Calculated properties

When zinc-blende aluminium phosphide (No. 216) (+1.2% axial strain in the [111] direction) is calculated with DFT (r2SCAN), the theoretical minimum direct band gap is 3.776 eV. As measured, unstrained AlP (zincblende, F-43m) has a smallest direct gap of 3.58 eV (300 K).
We ran hybrid DFT (HSE06) on Sc2BiTe (C2/m) and found that its D(E) averaged from about 0.4 eV below to about 0.4 eV above EF is 0.465 states/eV per atom.
We ran DFT (LDA) on tetragonal AlCuRu (No. 107) and found that its ΔEf is -0.2 eV/atom.
When tetragonal AlTiMg₂ (No. 123) is calculated with DFT-PBEsol, the bulk modulus K is 72 GPa.
We ran optB86b-vdW on rhombohedral Ru₂CrSi (No. 166) and found that its maximum spin magnetic moment on a single atom is 2.106 μB.
When epsilon-titanium monoxide is calculated with GFN1-xTB (tight binding), the V/N is 10 Å3/atom. Measurements on TiO (Fm-3m) find a volume of 9.89 Å³/atom (diffraction).
When cubic Y₃MgN (No. 221) is calculated with HSEsol, the Poisson's ratio from the Hill-averaged bulk and shear moduli is 0.231, the speed of sound (longitudinal, polycrystalline) is 5.722 km s⁻¹, the speed of sound (shear waves, polycrystal) is 3.383 km s⁻¹ and the θD from elastic constants is 394.2 K.
We ran DFT (r2SCAN) on InScAl3N5 (R3m) (+2.4% uniaxial strain along [0001]) and found that its εs is 10.